1. CrCo<sub>2</sub>Ge (#225): PBEsol+SOC electronic density of states near the Fermi level (within about 0.2 eV) 0.614 states/eV per atom, maximum local spin moment 2.090 μB, maximum absolute local orbital moment 0.025 μB
2. HfTiAg (#107): LDA electronic density of states near the Fermi level (within about 0.2 eV) 0.546 states/eV per atom, mean Fermi velocity ⟨v<sub>F</sub>⟩ 3.832 10⁵ m/s
3. TaFeNi<sub>2</sub> (#38): EAM (force field) volume per atom 12.0 A^3/atom
4. Pt<sub>3</sub>CuGe<sub>6</sub> (#166), +2% uniaxial strain along [0001]: mBEEF electronic density of states near the Fermi level (within about 0.2 eV) 0.339 states/eV per atom
5. CrCo<sub>4</sub>Al<sub>3</sub> (#123): r2SCAN ΔE<sub>f</sub> -0.37 eV/atom
6. Ti<sub>2</sub>NbCo<sub>4</sub>Ge<sub>4</sub> (#71), -0.75% biaxial strain in the (010) plane: r2SCAN unit-cell parameter a 3.662 angstrom, lattice constant b 6.539 angstrom, length of lattice vector c 12.31 angstrom, crystallographic density D<sub>x</sub> 8.053 g cm⁻³, mean distance to the closest neighbouring atom 2.390 angstrom, shortest Ti–neighbor distance in the first coordination shell 2.654 angstrom
7. PtGe<sub>2</sub> (platinum digermanide) (#58): HSE06 calculated band-gap energy 0.00 eV [measured: band gap = 0 eV (metallic, no gap)]
8. Ni<sub>5</sub>Ge (#12), +2% biaxial strain in the (100) plane: PBEsol magnetic moment per atom 0.09 μB per atom
9. Bi<sub>2</sub>S<sub>2</sub>Te (#71): PBEsol lowest optical phonon frequency at Γ (imaginary shown as negative) -29.55 cm-1
10. YGaPbSi (#123): WC calculated band-gap energy 0.00 eV
11. ReNi4 (I4/m): SevenNet-0 (machine-learned potential) volume per atom 11.6 A^3/atom
12. FeIrSe<sub>3</sub> (#36): BLYP (remark: doubtful: it includes the strain energy of another functional's geometry) ΔE<sub>f</sub> 0.08 eV/atom
13. WNbS<sub>4</sub> (#187): rev-vdW-DF2 volume per atom 18.6 A^3/atom
14. C12H36Br2P4Tc (I-42m), at 1 GPa: r²SCAN+rVV10 magnetic moment per atom 0.02 μB per atom
15. BeCd6Te7 (R3), on the lattice of BeHg6Te7: HSEsol calculated band-gap energy 1.74 eV
16. Nb<sub>2</sub>V<sub>2</sub>Si<sub>4</sub>As<sub>3</sub>P (#107): PET-OMat-S (machine-learned potential) ΔE<sub>f</sub> -0.51 eV/atom
17. MgPb<sub>2</sub>ZnS<sub>4</sub> (#82): WC (remark: doubtful: it includes the strain energy of another functional's geometry) ΔE<sub>f</sub> -0.67 eV/atom
18. Ge<sub>3</sub>Bi<sub>2</sub>Te<sub>6</sub> (#160), +1.5% uniaxial strain along [11-20], other dimensions held: rVV10 electronic density of states near the Fermi level (within about 0.4 eV) 0.234 states/eV per atom, ΔE vs. the undeformed cell 1.395 meV/atom, σ<sub>uniaxial</sub> (tensile > 0) 0.916 GPa
19. PbHgTe<sub>2</sub> (#38): LDA electronic density of states near the Fermi level (within about 0.2 eV) 0.588 states/eV per atom
20. Au<sub>3</sub>Li<sub>7</sub> (#12), on the lattice of Au3Ag7: mBEEF electronic density of states near the Fermi level (within about 0.2 eV) 0.362 states/eV per atom
21. half-Heusler MnPtSn (F-43m): HSE06 electronic density of states near the Fermi level (within about 0.2 eV) 0.441 states/eV per atom, degree of spin polarisation around E<sub>F</sub> -20.06 %, maximum local spin moment 4.332 μB [measured: ordered moment = 3.52 μB (cubic half-Heusler, for Mn, 2 K, powder neutron diffraction)]
22. LaIn<sub>3</sub> (#221), on the lattice of CaIn3: PBEsol mean distance to the closest neighbouring atom 3.277 angstrom, mean distance between the lanthanum site and the 12 closest atoms 3.277 angstrom
23. K<sub>5</sub>H<sub>4</sub>Br (#166): LDA ΔE<sub>f</sub> -0.64 eV/atom
24. CdSiAs<sub>2</sub> (cadmium silicon diarsenide) (#40): MACE-MPA-0 (machine-learned potential) (remark: without LO-TO splitting) highest phonon wavenumber at q = 0 (without LO–TO splitting) 395 cm-1